DFT results

With r2SCAN+U, we obtain for 2H-BaCoO3 (P63/mmc) a crystal density of 6.13 g/cm3 and an energy relative to competing phases of -31 meV atom⁻¹. As measured, it has a density of 6.1 g/cm³ (BaNiO3 type).

Calculations on KPdPtGe2 (I4mm) with r2SCAN+rVV10 yield a computed band-gap energy of 0.00 eV.

Calculations on nitrogen-doped GeO2 containing 40 mol% SnO2, with a dopant concentration of 10^18.3 cm⁻³, after growth in 10^−0.5 bar of hydrogen at 700 °C and anion share 0.9 with r2SCAN (remark: hydrogen from H2 or its compound with the anion, whichever gives it the lower chemical potential) yield a position of the Fermi level at room temperature of 1.43 eV, an acceptor binding energy of 1.48 eV and a supersaturation Δμ of 2.92 eV.

With r2SCAN, we obtain for SrB2O4 (Pbcn) a volume of 12.3 A^3/atom. In experiments on it, the volume is 12.26 Å³/atom (293 K, diffraction).